{"formula": "full-Heusler AlCo2Mn", "case": "under biaxial strain of -0.75% in the (001) plane", "experiment": "AlCo2Mn (Fm-3m): net moment 1 μB/atom (at 4.2 K, by magnetometry, on a polycrystal)", "xc": "PBEsol+SOC", "net magnetization [μB/atom]": 1.00}
{"formula": "Fe3Ta2Zr", "sg": "P4/mmm", "xc": "rev-vdW-DF2+SOC", "net magnetization [μB/atom]": 0.32}
{"formula": "PuS", "sg": "P6_3/mmc", "case": "initially wurtzite", "xc": "LDA", "net magnetization [μB/atom]": 2.87}
{"formula": "FeCuS2", "sg": "I-4", "case": "+4.5% uniaxial deformation along [001]", "xc": "OFR2", "net magnetization [μB/atom]": 0.00}
{"formula": "U3O8", "sg": "Cmmm", "case": "under biaxial strain of +0.75% in the (010) plane", "xc": "r²SCAN", "net magnetization [μB/atom]": 0.18}
{"formula": "Ga2Mn5C3", "sg": "R-3m", "case": "constrained to the Ti5Ga2C3 lattice", "xc": "PBEsol", "net magnetization [μB/atom]": 1.09}
{"formula": "VKHFBr2", "sg": "Pmmm", "xc": "optB88-vdW", "net magnetization [μB/atom]": 0.33}
{"formula": "FePdAs", "sg": "P4/nmm", "case": "on the lattice of FePdP", "xc": "r2SCAN-L", "net magnetization [μB/atom]": 0.33}
{"formula": "C16H28CuN2O2", "sg": "C2/c", "case": "under biaxial strain of -1.5% in the (100) plane", "xc": "mBEEF", "net magnetization [μB/atom]": 0.02}
{"formula": "MnH2", "sg": "I4/mmm", "case": "pressurized to 5 GPa", "xc": "PBEsol+SOC", "remark": "not the ground state", "net magnetization [μB/atom]": 0.00}
{"formula": "ZnPtCoTi", "sg": "I-4m2", "xc": "PBEsol+SOC", "net magnetization [μB/atom]": 0.00}
{"formula": "Ba2PtCoSb2", "sg": "P-6m2", "xc": "optB86b-vdW+SOC", "net magnetization [μB/atom]": 0.26}
{"formula": "Cs2NaVClF5", "sg": "I4mm", "xc": "optB88-vdW", "net magnetization [μB/atom]": 0.20}
{"formula": "Ni7PtPdFe3", "sg": "Pmmm", "xc": "r²SCAN", "net magnetization [μB/atom]": 1.29}
{"formula": "Bi2Ni2ScCe", "sg": "P-4m2", "case": "constrained to the LaCeNi2Bi2 lattice", "xc": "r²SCAN", "net magnetization [μB/atom]": 0.16}
{"formula": "Cr2Nb2TaN5", "sg": "Imm2", "case": "pressurized to 5 GPa", "xc": "r²SCAN", "net magnetization [μB/atom]": 0.51}